With PBE, we obtain for YMn8Fe4 [I4/mmm, no. 139] a length of lattice vector a of 8.336 Å and a lattice constant c of 4.687 Å.

Calculations on cubic perovskite caesium magnesium fluoride (-1.5% uniaxial strain along [111]) with PBEsol yield a length of lattice vector a of 4.170 Å, a density of 4.908 g/cm³, a mean nearest-neighbour distance of 2.254 Å, a minimum distance from Mg to its nearest neighbors of 2.085 Å, a d_max from Mg to its first coordination shell of 2.085 Å and an average Poisson strain of 0.329 %.

In experiments on La2O3 (P-3m1 lanthanum oxide), a = 3.937, c = 6.132 Å (powder XRD). In experiments on unstrained La2O3 (P-3m1), the density is 6.51 g/cm³ (theoretical full density). Calculations on hexagonal lanthanum sesquioxide (-0.8% biaxial strain in the (0001) plane) with r2SCAN yield a length of lattice vector a of 3.900 Å, a lattice constant c of 6.182 Å, a density of 6.646 g/cm³, a mean nearest-neighbour distance of 2.423 Å, a minimum distance from La to its nearest neighbors of 2.350 Å and a d_max from La to its first coordination shell of 2.718 Å.

Calculations on ordered Ge0.5Si2.5N4 [Pm, no. 6] (+1.2% biaxial strain in the (010) plane) with PBEsol yield a length of lattice vector a of 7.788 Å, a b of 2.933 Å, a lattice constant c of 7.824 Å, a density of 3.479 g/cm³, a mean nearest-neighbour distance of 1.758 Å and a minimum distance from N to its nearest neighbors of 1.737 Å.

Measurements on FeCo2Si (Fm-3m) find a = 5.64 Å (Heusler). Calculations on FeCo2Si [Fm-3m, no. 225] with PBEsol yield a length of lattice vector a of 5.566 Å, a density of 7.774 g/cm³, a mean nearest-neighbour distance of 2.410 Å, a minimum distance from Si to its nearest neighbors of 2.410 Å and a d_max from Si to its first coordination shell of 2.410 Å.

Calculations on CaCdAsI [Pmm2] (+1% uniaxial strain along [001]) with PBEsol yield a length of lattice vector a of 4.580 Å, a b of 4.845 Å, a lattice constant c of 6.728 Å, a density of 3.941 g/cm³, a mean nearest-neighbour distance of 2.745 Å and a minimum distance from Cd to its nearest neighbors of 2.540 Å.

With PBEsol, we obtain for Y2InGaO6 [P-6m2, no. 187] (+3% biaxial strain in the (0001) plane) a length of lattice vector a of 3.698 Å, a lattice constant c of 11.40 Å, a density of 5.637 g/cm³, a mean nearest-neighbour distance of 2.064 Å, a minimum distance from Y to its nearest neighbors of 2.303 Å and a d_max from Y to its first coordination shell of 2.324 Å.

With PBE, we obtain for Nb3Mo2CN4 [Amm2, no. 38] a length of lattice vector a of 2.855 Å, a b of 2.939 Å, a lattice constant c of 25.42 Å, a density of 8.388 g/cm³, a mean nearest-neighbour distance of 2.211 Å and a minimum distance from Mo to its nearest neighbors of 2.194 Å.

Calculations on ordered Sc0.5Ga0.5N [R3m, no. 160] (at 1.5 GPa) with PBEsol yield a length of lattice vector a of 3.294 Å, a lattice constant c of 16.23 Å, a density of 4.662 g/cm³, a mean nearest-neighbour distance of 1.982 Å and an average of the 4 shortest interatomic distances from the Ga site of 1.986 Å.

Calculations on ordered ZnS0.8Te0.2 [I-4m2, no. 119] (-4.5% biaxial strain in the (001) plane) with LDA yield a length of lattice vector a of 3.691 Å, a lattice constant c of 28.50 Å, a density of 4.985 g/cm³, a mean nearest-neighbour distance of 2.310 Å, a minimum distance from Zn to its nearest neighbors of 2.285 Å and a d_max from Zn to its first coordination shell of 2.522 Å.

Experimentally, InAs (F-43m) has a = 6.058 Å (sphalerite, 298 K) and a density of 5.68 g/cm³ (300 K). With PBEsol, we obtain for zinc-blende InAs [F-43m] a length of lattice vector a of 6.088 Å, a density of 5.587 g/cm³, a mean nearest-neighbour distance of 2.636 Å, a minimum distance from As to its nearest neighbors of 2.636 Å and a d_max from As to its first coordination shell of 2.636 Å.

Calculations on Sn3Ge [C2/c] (-2.4% biaxial strain in the (001) plane) with PBEsol yield a length of lattice vector a of 6.087 Å, a b of 15.63 Å, a lattice constant c of 4.335 Å, a density of 7.353 g/cm³, a mean nearest-neighbour distance of 2.855 Å and a minimum distance from Ge to its nearest neighbors of 2.693 Å.